Formula  Symmetry  Case  Method  Remark  Result  lab value
Li₂TaSbO₆  P4/m  -  PW91  doubtful: it includes the strain energy of another functional's geometry  heat of formation -2.11 eV atom⁻¹  -
GeTi₃O₈  P312  -4.5% uniaxial deformation along [0001]  r²SCAN  -  CBM effective mass 1.67 m_0  -
Sr₂TiSnO₆  Fm3̄m  -  SevenNet-0 (machine-learned potential)  -  volume per atom 13.1 Å³ per atom  -
LaRhSi3  I4mm  -  r²SCAN  -  unit-cell edge length a 4.272 Å; cell length c 9.864 Å; theoretical density 6.015 g cm⁻³; average nearest-neighbor distance ⟨d_NN⟩ 2.539 Å  a = 4.269, c = 9.836 Å (BaNiSn3-type tetragonal, 300 K, powder X-ray diffraction)
Sr₂CdWS₆  I4/m  -  PBEsol  -  unit-cell edge length a 6.590 Å; cell length c 10.27 Å; theoretical density 4.942 g cm⁻³; average nearest-neighbor distance ⟨d_NN⟩ 2.516 Å  -
AuCu₂  P3̄m1  -2% uniaxial deformation along [0001]  revPBE  -  calculated electronic band gap 0.00 eV  -
Co₂Pd₃Si₁₀  I4/mmm  ε_biax = -0.8% in the (001) plane  PBEsol  -  unit-cell edge length a 3.790 Å; cell length c 29.79 Å; theoretical density 5.573 g cm⁻³; average nearest-neighbor distance ⟨d_NN⟩ 2.377 Å; distance from cobalt to the closest atom in its first coordination shell 2.279 Å; longest Co bond length in the first coordination shell 2.331 Å  -
Ti3Co2NiSi3  Amm2  +3% uniaxial strain along [100]  r²SCAN  -  density of states within about 0.2 eV of the Fermi energy 0.605 states/eV per atom  -
Ge₃Si₃N₈  R3  -  PET-OMat-S+D3(BJ) (machine-learned potential)  -  K_0 224 GPa  -
RuO₂  P4₂/mnm  pressurized to 9 GPa  WC  -  volume per atom 10.1 Å³ per atom  RuO2 (P42/mnm) at ambient pressure: volume = 10.46 Å³/atom (diffraction)
Zr3PtNi2Ga3  P-62c  -  PBE  -  magnetization M 0.00 μ_B/atom  -
NaGa₄  I4/mmm  (001) in-plane biaxial strain of -3.6%, no out-of-plane cell relaxation  LDA  -  density of states within about 0.2 eV of the Fermi energy 0.190 states/eV per atom  -